At the DFT-LDA level, trigonal tantalum titanium carbide Ta$_{2}$TiC$_{3}$ [P$\bar{3}$m1, trigonal] shows a DOS near E$_{F}$ (about ±0.2 eV) of 0.317 states/eV per atom.
According to DFT (PBEsol), cubic perovskite lanthanum aluminium oxide has a unit cell dimension a of 3.767 Å, a ρ of 6.643 g/cm^3, an average nearest-neighbor distance ⟨d$_{NN}$⟩ of 2.040 Å, a d$_{min}$(La–first shell) of 2.664 Å and a maximum first-shell La–neighbour separation r$_{max}$ of 2.664 Å. As measured, it has a = 3.791 Å (cubic perovskite). As measured, LaAlO3 (rhombohedral perovskite, R-3c) has a density of 6.51 g/cm³.
At the DFT (r2SCAN) level, tetragonal S1 Sn2 Te1 [P4/mmm, tetragonal] (in the unit cell of Pb$_{2}$STe) shows an average nearest-neighbor distance ⟨d$_{NN}$⟩ of 3.144 Å and an average nearest-neighbor distance at the 6-coordinate Sn site of 3.145 Å.
According to DFT (r2SCAN), hexagonal iron triiodide [P6$_{3}$/mcm, hexagonal] has a total magnetic moment per atom of 1.17 μ_B/atom.
According to PET-OMat-S (machine-learned potential), WMo [Cmmm] (+1% biaxial strain in the (100) plane) has an atomic volume of 16.2 A^3/atom.
At the DFT (PBE) level, monoclinic aluminum orthoniobate (remark: doubtful) shows an average electron effective mass of 1.40 m_e.
At the r2SCAN+D3(BJ) level, monoclinic Al1 Ga2 Li3 S3 Se3 [Cm, monoclinic] shows an atomic volume of 17.3 A^3/atom.
At the PET-MAD-S 1.6 (machine-learned potential) level, orthorhombic tungsten titanium silicide WTi$_{3}$Si$_{4}$ [Pmm2, orthorhombic] ((001) biaxial strain, ε = +1%) shows an atomic volume of 14.7 A^3/atom.
At the RPBE level, rhombohedral Cd2 I1 P1 [R3m, rhombohedral] (remark: doubtful: the gap is so narrow that the bands may be inverted) shows an average electron effective mass of 0.08 m_e.
According to DFT (PBE), kesterite-type copper zinc tin sulphide (+3% [100] uniaxial strain) has an atomic volume of 20.6 A^3/atom. In experiments on unstrained Cu2ZnSnS4 (I-4), the volume is 20.02 Å³/atom (293 K, diffraction).
At the rev-vdW-DF2 level, CdI2-type hafnium(IV) selenide ((0001) biaxial strain, ε = -4.5%) (remark: without LO-TO splitting) shows a maximum zone-center phonon frequency (no LO-TO splitting) of 234 1/cm.
At the DFT (PBE) level, rhombohedral strontium lead chloride SrPbCl$_{4}$ [R$\bar{3}$m, rhombohedral] (+4.5% [11$\bar{2}$0] uniaxial strain, lateral dimensions fixed) shows a theoretical direct band gap of 4.155 eV.
According to MACE-MPA-0 (machine-learned potential), rhombohedral C1 Hf1 Mo1 N1 [R3m, rhombohedral] (remark: without LO-TO splitting) has a maximum zone-center phonon frequency (no LO-TO splitting) of 494 1/cm.
At the hybrid DFT (HSE06) level, Y3ScIn4B4N12 [P3m1] shows a theoretical direct band gap of 1.221 eV.
At the DFT (PBE) level, monoclinic scandium gallium nitride Sc$_{6}$GaN$_{7}$ [C2/m, monoclinic] (remark: doubtful: it includes the strain energy of another functional's geometry) shows a formation energy per atom of -1.84 eV atom⁻¹.
According to LAK, hexagonal tantalum niobium nitride TaNbN$_{2}$ [P$\bar{6}$, hexagonal] (remark: doubtful: it includes the strain energy of another functional's geometry) has a formation energy per atom of -1.30 eV atom⁻¹.
At the DFT (r2SCAN) level, MoAl3 [I4/mmm] shows a frequency of the lowest Γ-point optical mode (negative values denote imaginary frequencies) of 204.4 1/cm.
At the MACE-MPA-0 (machine-learned potential) level, tetragonal zinc iron oxide ZnFeO$_{2}$ [P4/mmm, tetragonal] shows a bulk modulus of 153 GPa.
At the DFT (PBEsol) level, trigonal Ge2 In1 Sb1 Te5 [P3m1, trigonal] shows a DOS near E$_{F}$ (about ±0.4 eV) of 0.269 states/eV per atom.
According to DFT (PBEsol), CsKNb2O6 [P4/mmm] has a frequency of the lowest Γ-point optical mode (negative values denote imaginary frequencies) of -277.2 1/cm, an average high-frequency dielectric constant of 7.123 and a mean long-wavelength refractive index of 2.669.
At the r2SCAN+rVV10 level, PtSn3S7Se [P3m1] shows an atomic volume of 22.5 A^3/atom.
At the RPBE level, MoSiC2 [P-4m2] (remark: without LO-TO splitting) shows a maximum zone-center phonon frequency (no LO-TO splitting) of 700 1/cm.
At the DFT (PBEsol) level, K2BiCPO7 [P21/m] shows a theoretical bandgap of 3.89 eV.
At the WC level, a 2D sheet of Mo1 Se3 Ta1 Te1 (isotropic in-plane strain of -2%) shows a DOS near E$_{F}$ (about ±0.2 eV) of 0.605 states/eV per atom.
According to hybrid DFT (HSE06), tetragonal hafnium titanium zirconium oxide HfTiZr$_{2}$O$_{8}$ [P$\bar{4}$2m, tetragonal] (+3% [001] uniaxial strain) has a theoretical bandgap of 4.98 eV.
At the MACE-MPA-0+D3(BJ) (machine-learned potential) level, β-GaS [P63/mmc] shows an atomic volume of 22.1 A^3/atom. Experimentally, it has a volume of 21.57 Å³/atom (diffraction).
According to optB86b-vdW, hexagonal Sb1 Te4 V1 [P6$_{3}$/mmc, hexagonal] has a total magnetic moment per atom of 0.18 μ_B/atom.
According to DFT (PBEsol), a 2D sheet of Ge1 Se2 Sn1 (uniaxial ΔL/L$_{0}$ = +0.8% along the in-plane direction orthogonal to a shortest lattice vector) (remark: doubtful) has an EA of 3.40 eV.
At the HSE06@PBE level, orthorhombic potassium silver tantalum sulfide K$_{2}$AgTaS$_{4}$ [Fddd, orthorhombic] shows a theoretical direct band gap of 3.640 eV.
According to HSE06@PBE, trigonal aluminum gallium phosphide Al$_{5}$GaP$_{6}$ [P31m, trigonal] has a theoretical bandgap of 2.47 eV.
According to PW91, orthorhombic Ge1 Hf2 O6 [C222, orthorhombic] ((100) biaxial strain, ε = -1%) has an average electron effective mass of 0.66 m_e.
At the PW91 level, orthorhombic As1 B1 In1 Sb1 [Pmm2, orthorhombic] (remark: doubtful: it includes the strain energy of another functional's geometry) shows a formation energy per atom of 0.28 eV atom⁻¹.